DFT results

Within r2SCAN meta-GGA, Na7Lu8AuS16 (C2) is found to have a theoretical bandgap energy of 2.45 eV. Within r2SCAN meta-GGA, tetragonal Na3SbS4 is found to have a V/N of 23.3 Å^3/atom. In experiments on it, the volume is 23.39 Å³/atom (diffraction). Within r2SCAN+rVV10, Cs2CuHSe2 (C2/m) is found to have a mass per unit volume of 4.02 g/cm³, an energy relative to competing phases of 24 meV atom⁻¹ and a cohesion energy of 3.07 eV/atom. Within optB86b-vdW, Nb2CCl2 (R-3m) is found to have a mass per unit volume of 5.60 g/cm³, an energy relative to competing phases of 90 meV atom⁻¹ and a N(EF) of 0.43 per eV per atom. ThRhSbP (P4/nmm) was studied in DFT (PBEsol), where its V/N equals 20.6 Å^3/atom. Within r2SCAN+rVV10, A15 Ta3Sb is found to have a net magnetization of 0.00 μB/atom. SrOs2B2 (Fddd) was studied in DFT (PBEsol), where its formation energy per atom equals -0.13 eV/atom. ErTaOs2 (P4/mmm) was studied in r2SCAN meta-GGA (remark: 4f moments left out), where its net magnetization equals 0.00 μB/atom. Within r2SCAN meta-GGA, LiSiBO4 (Pc) is found to have a V/N of 9.4 Å^3/atom. As measured, LiSiBO4 (I-4) has a volume of 9.29 Å³/atom (diffraction). LuAlO3 (Pnma) was studied in r2SCAN meta-GGA, where its V/N equals 9.9 Å^3/atom. Ti2BCl2 (R-3m) was studied in rev-vdW-DF2, where its barrier height for layer gliding equals 0.89 meV/Å² and its sliding energy barrier (higher value if there are two interlayer gaps) equals 0.89 meV/Å². ZrTa2WC4 (Cmmm) was studied in r2SCAN meta-GGA, where its formation energy per atom equals -0.58 eV/atom. Within r2SCAN+rVV10, CaCoSi (P4/nmm) is found to have a net magnetization of 0.00 μB/atom. ThAu2Cd (Fm-3m) was studied in r2SCAN meta-GGA, where its mass per unit volume equals 13.63 g/cm³, its energy relative to competing phases equals -46 meV atom⁻¹, its cohesion energy equals 4.10 eV/atom and its N(EF) equals 0.47 per eV per atom. Within r2SCAN+U+rVV10, HgFe12O13Cl12 (Pm) is found to have a theoretical offset of the lowest direct gap above the band gap Eg in a free-standing single layer of 0.00 eV, an isolated-layer ionization energy IE (work function if metallic) of 7.83 eV, a work function difference ΔΦ between the two faces of a free-standing layer of 0.05 eV, a theoretical ΔEg (free-standing 1L − bulk) of 0.04 eV and a total magnetic moment per area of an isolated single layer of 0 μB per nm². Br|Si3|H at +1.5% strain with 16×10¹² holes per cm² was studied in VASP (PBE, rigid bands), where its energy-gap Stark shift equals 36 meV and its capacitance equivalent thickness equals 1.48 nm. Pt11Bi (C2/m) was studied in r2SCAN+rVV10, where its mass per unit volume equals 20.21 g/cm³, its cohesion energy equals 5.81 eV/atom and its N(EF) equals 1.096 per eV per atom. Within r2SCAN+rVV10, TaV (Cmmm) is found to have a net magnetization of 0.00 μB/atom. Within DFT (PBE), the (110) surface of CuHg4Te5 (Imm2) is found to have a surface energy σ of 0.17 J/m². Bi3InO6 (Ia-3) was studied in r2SCAN meta-GGA, where its mass per unit volume equals 8.55 g/cm³, its energy relative to competing phases equals 108 meV atom⁻¹ and its cohesion energy equals 3.95 eV/atom. Within r2SCAN meta-GGA, NaGe2N3 (Cmc21) is found to have a mass per unit volume of 4.73 g/cm³, an energy relative to competing phases of 135 meV atom⁻¹ and a cohesion energy of 4.07 eV/atom. GaAs, doped with 10^20 cm⁻³ Zn, grown at 900 °C with anion share 1 was studied in our DFT code (r2SCAN), where its log10 of the free hole concentration p in cm⁻³ equals 19.99, its log₁₀ of the solubility C_sol in cm⁻³ equals 20.36 and its supersaturation of the dopant equals -0.195 eV. a 2:1 mixed CN/CH3 monolayer on the carbon face of cubic (3C) SiC(111) at a strain of −1% was studied in VASP (PBE), where its energy change upon grafting equals 1.02 eV per site, its ionization potential equals 9.42 eV and its electron affinity χ equals 8.14 eV. The (40-3) surface of Ca3La8N9H2 (C2/m) was studied in r2SCAN+rVV10, where its work function φ equals 2.00 eV. Within our DFT code (PBEsol), Si: silicon with 1 C and 4 O added, structure 72ddc9 is found to have a ΔE vs. initial structure of -4.05 eV. Within r2SCAN+U, Sr2CoFeO6 (P4/mmm) is found to have a mass per unit volume of 5.65 g/cm³ and a N(EF) of 0.142 per eV per atom. Within PBE with harmonic transition-state theory and trapping, hydrogen in rhodium with 8 ppm of iridium at +1.2 GPa and 135°C (remark: positive pressure is hydrostatic tension) is found to have a log10 of the effective diffusion coefficient in m² s⁻¹ of -12.18. Sc3TiAs4 (Pm-3m) was studied in r2SCAN+rVV10, where its V/N equals 19.4 Å^3/atom. LaThAu (Pnma) was studied in r2SCAN+rVV10, where its formation energy per atom equals -0.49 eV/atom. Within HSE06 hybrid DFT, Li4Re4O7SeF16 (P1) is found to have a theoretical bandgap energy of 2.25 eV. NpAl2 (Fd-3m) was studied in r2SCAN meta-GGA, where its mass per unit volume equals 7.97 g/cm³, its energy relative to competing phases equals -95 meV atom⁻¹, its cohesion energy equals 4.29 eV/atom and its N(EF) equals 0.56 per eV per atom. When it is measured, the density is 8.189 g/cm³ (X-ray density). Within a learned potential, on slabs that it relaxed and DFT didn't, ScTiSb (Cmcm) is found to have an area-weighted surface energy of the Wulff shape (MLIP-relaxed slabs, no DFT relaxation) of 1.10 J/m², a surface area share of the dominant form in the equilibrium morphology (slabs relaxed by ML potential, not DFT) of 43 %, a flatness of the Wulff construction from slabs optimized with a machine-learned interatomic potential and not with DFT of 1.73, a Wulff shape elongation (MLIP-relaxed slabs, no DFT relaxation) of 1 and an equilibrium morphology sphericity (slabs optimised by ML potential, not by DFT) of 0.85.